| crystal | symmetry | case | measured | theory | result |
|---|---|---|---|---|---|
| Pb2PtLaSi | I4mm | +1.2% uniaxial strain parallel to [110] | - | OFR2 | theoretical bandgap 0.00 eV |
| C16H6Cl2N4 | P2_1/c | - | volume 11.69 Å³/atom (296 K, diffraction) | rVV10 | average volume per atom 11.1 Å³/atom |
| SrSiO3 | Pm-3m | (001) in-plane biaxial strain of -1.5% | unstrained SrSiO3 (C2/c): volume 14.92 Å³/atom (293 K, diffraction) | PBEsol | average volume per atom 9.6 Å³/atom |
| Zn4BeSe2Te3 | R3m | - | - | SevenNet-0 (machine-learned potential) | arithmetic mean of the Voigt and Reuss shear moduli 14.79 GPa; Hill-averaged Young's modulus 40.28 GPa; c11 72.28 GPa; c12 38.37 GPa; c13 32.66 GPa; c33 85.36 GPa |
| Hf2Mn3Fe | R-3m | - | - | PET-OMat-S (machine-learned potential) | bulk modulus B0 148 GPa |
| Ba4SbO6 | R-3c | - | - | PBEsol | theoretical bandgap 0.00 eV |
| Lu3O4I | P4/mmm | - | - | DD-PBE0 | theoretical bandgap 2.85 eV |
| Ni5Ir | P-62m | (0001) in-plane biaxial strain of +0.75% | - | LDA | magnetic moment per atom 0.58 Bohr magnetons per atom |
| ScLuLa2O6 | P-6m2 | - | - | SOGGA | average volume per atom 18.9 Å³/atom |
| Mo2VSi3C6 | P3m1 | - | - | PET-OMat-S (machine-learned potential) | bulk modulus B0 200 GPa |
| AgPt6Zr | Cmmm | chemically ordered, Cmmm | - | SevenNet-l3i5 (machine-learned potential) | formation enthalpy -0.54 eV atom⁻¹ |
| GaKBr6 | P1 | -2% uniaxial strain parallel to [001] | - | HSE06 | theoretical Eg^dir 3.449 eV |
| TiZr4ScGe4 | P4/m | - | - | PET-OMat-S (machine-learned potential) | minimum optical phonon frequency ω_min at the Γ point (imaginary modes negative) 108.0 cm^-1 |
| CdBr2 | - | sheet, -1% uniaxial strain in its plane, at right angles to a shortest lattice vector | - | HSE06 | IP 7.96 eV |
| Cd4BeMgSe6 | P3m1 | - | - | GLLB-SC | electron effective mass m* 0.14 m_e |
| PtPd2CoTe6 | R-3 | under an applied pressure of 1.5 GPa | - | PBEsol+DMFT | largest local d moment surviving at long times in the paramagnet 0.177 μB; largest instantaneous d-shell magnetic moment 1.360 μB; quasiparticle mass enhancement factor m*/mb 1.117 |